* aluminum antimonide [P4₂/mnm, no. 136]: DFT-r2SCAN atomic volume 31.0 Å³/atom [observed: AlSb (F-43m): volume 28.86 Å³/atom (diffraction)]
* mercury selenide [Cmc2₁, no. 36]: DFT-HSE06 atomic volume 29.5 Å³/atom [observed: HgSe (F-43m): volume 28.07 Å³/atom (diffraction)]
* AsBaLaSe [R3m, no. 160]: B3PW91 atomic volume 33.0 Å³/atom
* cadmium polonide [F4̄3m, no. 216]: DFT-PBEsol atomic volume 37.4 Å³/atom [observed: volume 37.01 Å³/atom (diffraction)]
* ordered Hg₀.₇₅Zn₀.₂₅S [Cm, no. 8]: DFT-HSE06 atomic volume 24.3 Å³/atom
* Zr3Pd2NiAl3 [P-62m]: MS0 atomic volume 17.0 Å³/atom
* AlInS₃ [C2/m, no. 12]: r²SCAN+D3(BJ) atomic volume 23.1 Å³/atom
* AlCu₂NiTe₄ [I4̄2m, no. 121]: PET-OMat-S (machine-learned potential) atomic volume 26.1 Å³/atom
* AlGeSe [C2/m, no. 12]: rVV10 atomic volume 25.2 Å³/atom
* FeZr₃ [Cmcm, no. 63]: MACE-MPA-0 (machine-learned potential) atomic volume 19.9 Å³/atom [observed: volume 20.09 Å³/atom (diffraction)]
* PtZnZr [P6̄2m, no. 189]: DFT (LDA) atomic volume 16.5 Å³/atom
* Pb₃SeTe₂ [P4/nmm, no. 129]: DFT-PBEsol atomic volume 31.8 Å³/atom
* B₂C₂Sr [P4/mbm, no. 127]: DFT-PBEsol atomic volume 11.7 Å³/atom
* In4AlPSb4 [Imm2]: PET-OMAD-S (machine-learned potential) atomic volume 31.2 Å³/atom
* CoIn₂Ni₅ [I4/mmm, no. 139]: SevenNet-0 (machine-learned potential) atomic volume 13.1 Å³/atom
* Ag₅Pd [Cmmm, no. 65]: DFT-PBEsol atomic volume 16.2 Å³/atom